CsLiSO4 (Pnma): theory against experiment

### Volume
| source | value | notes |
|---|---|---|
| lab | 16.19 Å³/atom | diffraction |
| lab | 16.25 Å³/atom | diffraction |
| revPBE | 18.29 Å³/atom | calculated |
| LAK | 15.94 Å³/atom | calculated |
| r2SCAN+rVV10 | 15.65 Å³/atom | calculated |
| r²SCAN | 16.14 Å³/atom | calculated |
| GGA-PBEsol | 16.13 Å³/atom | calculated |
| LDA | 14.92 Å³/atom | calculated |
| vdW-DF-cx | 16.21 Å³/atom | calculated |
| B3LYP | 17.06 Å³/atom | calculated |
| RPBE | 18.5 Å³/atom | calculated |
| GGA-PBE | 17.14 Å³/atom | calculated |
| HSE06 | 16.59 Å³/atom | calculated |
| vdW-DF2 | 16.91 Å³/atom | calculated |
| PBE0 | 16.56 Å³/atom | calculated |
| SCAN | 15.93 Å³/atom | calculated |